Within DFT-PBE, Ta3WC2N2 (space group Cm) (+2.4% biaxial strain in the (100) plane) is found to have a cell volume per atom of 11.5 Å^3/atom.
Cd2PI (space group R3m) was studied in PET-OMat-S+D3(BJ) (machine-learned potential), where its elastic constant C44 equals 2.04 GPa.
In the lab, ZnO (P63mc) shows a volume of 11.90 Å³/atom (298 K, diffraction). zinc(II) oxide (space group Cmc21) was studied in rigid-ion Morse (force field), where its cell volume per atom equals 11.6 Å^3/atom.
As measured, WFe2 (P63/mmc) has a = 4.75 Å (hP12). WFe2 (space group P63/mmc) was studied in DFT-PBE (remark: doubtful), where its mass per unit volume equals 13.37 g/cc, its average nearest-neighbor distance equals 2.446 Å, its a-axis length equals 4.668 Å, its length of lattice vector c equals 7.781 Å and its avg. NN distance at the W site (16 neighbors) equals 2.785 Å.
Within MACE-MPA-0 (machine-learned potential), indium copper oxide (InCu7O4) (space group C2/m) (+3.6% biaxial strain in the (001) plane) is found to have a cell volume per atom of 14.6 Å^3/atom.
MgCo3O4 (space group Amm2) was studied in DFT-PBEsol (remark: not the ground state), where its cell volume per atom equals 11.8 Å^3/atom.
bismuth lutetium aluminum oxide (Bi2LuAlO6) (space group R3) was studied in DFT-PBE, where its cell volume per atom equals 16.2 Å^3/atom.
niobium vanadium selenide (NbVSe4) (space group P-6m2) was studied in TPSS, where its net magnetization equals 0.17 μB per atom.
TaRu intermetallic (space group P4/mmm) (+1.2% uniaxial strain along [100]) was studied in DFT-PBE, where its DOS within ~0.2 eV of EF equals 1.021 states/eV per atom, its mean carrier speed at the Fermi energy equals 4.678 10⁵ m/s, its E_strain equals 1.400 meV per atom and its uniaxial stress σ (positive in tension) equals 2.529 GPa.
Within DFT-PBE, InGa3Sb3As (space group Amm2) is found to have a cell volume per atom of 30.0 Å^3/atom.
In experiments on Si (Fd-3m), the shear modulus is 66.6 GPa (isotropic aggregate from single-crystal elastic constants), the Young's modulus is 170 GPa (single crystal, LSI chip), the C11 is 165.6 GPa (cubic, single crystal), the C12 is 63.94 GPa (cubic, single crystal, 298 K) and the C44 is 79.6 GPa (cubic, single crystal, 298 K). Within PW91, diamond cubic silicon is found to have a Hill-averaged shear modulus GH of 62.72 GPa, a Hill-averaged Young's modulus of 152.3 GPa, an elastic constant C11 of 153.4 GPa, an elastic constant C12 of 56.66 GPa and an elastic constant C44 of 74.63 GPa.
Within DFT-r2SCAN, LaYIn2O6 (space group P3m1) (at 6 GPa) is found to have a volume change of -3.828 %.
As measured, CdCl2 (R-3m) has a formation enthalpy of -391.5 kJ/mol (298 K). Within PET-MAD-S 1.6+D3(BJ) (machine-learned potential), CdCl2 (space group P-4m2) is found to have an E_form of -1.31 eV atom⁻¹.
tantalum vanadium phosphide (TaVP2) (space group Imm2) was studied in DFT-PBEsol (remark: doubtful), where its DOS within ~0.2 eV of EF equals 0.207 states/eV per atom.
In experiments on C (Fd-3m), the smallest direct gap is 7.0 eV (diamond, approximate, optical spectrum threshold). Within PBEsol0, carbon (space group Fd-3m) is found to have a calculated lowest direct bandgap of 7.716 eV.
BST50 (space group R3m) (+0.75% biaxial strain in the (0001) plane) was studied in rigid-ion Morse (force field) (remark: doubtful), where its cell volume per atom equals 12.6 Å^3/atom.